Calculated properties

| crystal | symmetry | system | functional | remark | result | experimental value |
|---|---|---|---|---|---|---|
| Pt4Ni5 | I4/mmm, no. 139 | (001) plane strained biaxially by +1.6% | BEEF-vdW | - | magnetic moment per atom 0.52 μB per atom | - |
| SbBSe | R-3m, no. 166 | - | rVV10 | - | average DOS within approximately ±0.2 eV of the Fermi level 0.156 states/eV per atom; isotropic shear modulus μ (Hill approximation) 19.89 GPa; isotropic Young's modulus in the Voigt–Reuss–Hill (VRH) scheme 52.67 GPa; elastic modulus C11 110.4 GPa; elastic modulus C12 57.67 GPa; elastic modulus C13 15.89 GPa | - |
| wolframite-type MgWO4 | P2/c, no. 13 | (001) biaxial strain, ε∥ = +1%, ε⊥ = 0 | DFT-PBEsol | - | me* 2.18 m_0 | - |
| LiSmSe2 | R-3m, no. 166 | - | DFT (r2SCAN) | - | average DOS within approximately ±0.2 eV of the Fermi level 0.582 states/eV per atom; average band velocity magnitude at EF 1.198 10⁵ m/s; spin polarisation of the electronic states near the Fermi level 97.40 %; largest on-site spin moment 5.034 μB | - |
| Mn5Co3PtNi | P4mm, no. 99 | - | MACE-MPA-0 (machine-learned potential) | - | lowest zone-centre optic mode frequency (negative when imaginary) 71.82 cm⁻¹ | - |
| WTaSi4C6 | P3m1, no. 156 | - | vdW-DF2 | - | average DOS within approximately ±0.4 eV of the Fermi level 0.308 states/eV per atom | - |
| SiSe2 | P63/mmc, no. 194 | - | RPA@r2SCAN | doubtful: it includes the strain energy of another functional's geometry | total-energy difference E − E_I-42d 575.9 meV/atom | - |
| EuCo4P3 | P4/mmm, no. 123 | (001) plane strained biaxially by -2% | hybrid DFT (HSE06) | - | theoretical energy gap 0.00 eV | - |
| TlBr2I | P63/mmc | - | hybrid DFT (HSE06) | - | average volume per atom 51.3 A^3/atom | - |
| VNi2Pb | P21/m, no. 11 | - | DFT (LDA) | - | average DOS within approximately ±0.2 eV of the Fermi level 1.030 states/eV per atom | - |
| Y3ZnGa2 | I4/mmm, no. 139 | (001) biaxial strain, ε∥ = +3%, ε⊥ = 0 | DFT-PBEsol | - | average DOS within approximately ±0.4 eV of the Fermi level 0.622 states/eV per atom; strain energy 17.24 meV/atom; mean in-plane stress σ∥ (positive = tensile) 4.234 GPa | - |
| La4AgSe7 | C2/m | - | hybrid DFT (HSE06) | - | theoretical energy gap 0.00 eV | - |
| TiFePb2O6 | Fm-3m, no. 225 | - | TM | - | average DOS within approximately ±0.2 eV of the Fermi level 0.369 states/eV per atom; spin polarisation of the electronic states near the Fermi level -99.70 %; largest on-site spin moment 1.549 μB | - |
| beta-Y2NCl3 | C2/m, no. 12 | +1.2% axial strain in the [010] direction | PET-OMAD-S (machine-learned potential) | - | strain energy 0.852 meV/atom; uniaxial normal stress (compression negative) 1.013 GPa | - |
| CsAsH4 | C2 | - | DFT-PBEsol | - | average volume per atom 18.9 A^3/atom | - |
| ordered Sr0.25Ca1.75Ni | P1, no. 1 | (100) plane strained biaxially by +4.5% | DFT-PBEsol | - | average volume per atom 30.1 A^3/atom | - |
| Ni5CuAl4 | P4/mmm, no. 123 | same cell size and shape as Ni5CuGa4 | revTPSS | - | average DOS within approximately ±0.2 eV of the Fermi level 0.465 states/eV per atom | - |
| Sc4AuAg2Al | R-3m, no. 166 | - | r2SCAN+SOC | - | average DOS within approximately ±0.2 eV of the Fermi level 0.698 states/eV per atom | - |
| ordered Mg0.5Zn0.5O | I-42d, no. 122 | - | DFT (LDA) | - | average volume per atom 11.6 A^3/atom | - |
| Mg6GeO8 | Fm-3m | +1.6% biaxial strain in the (001) plane, other dimensions held | hybrid DFT (HSE06) | - | average nearest-neighbor distance ⟨dNN⟩ 2.011 Å; shortest center-to-vertex distance in the Mg coordination polyhedron 2.095 Å; maximum distance from Mg to its first-shell neighbors 2.139 Å | - |
| ZrGe | P63/mmc | started as NiAs type | DFT-PBEsol | - | isotropic aggregate VP 5.182 km/s; speed of sound (shear waves, polycrystal) 2.695 km/s; elastic Debye temperature θD 326.7 K | - |
| C17H22B10 | P-1, no. 2 | P = 2 GPa | r2SCAN+D3(BJ) | doubtful | me* 3.46 m_0 | - |
| Ba3Ge4 | Immm, no. 71 | P = 4.5 GPa | DFT (r2SCAN) | - | average volume per atom 27.8 A^3/atom | Ba3Ge4 (Cmmm) at ambient pressure: volume = 31.12 Å³/atom (diffraction) |
| DyCu2Si2 | I4/mmm, no. 139 | +1% axial strain in the [001] direction | DFT-PBEsol | - | average transverse strain -0.306 % | - |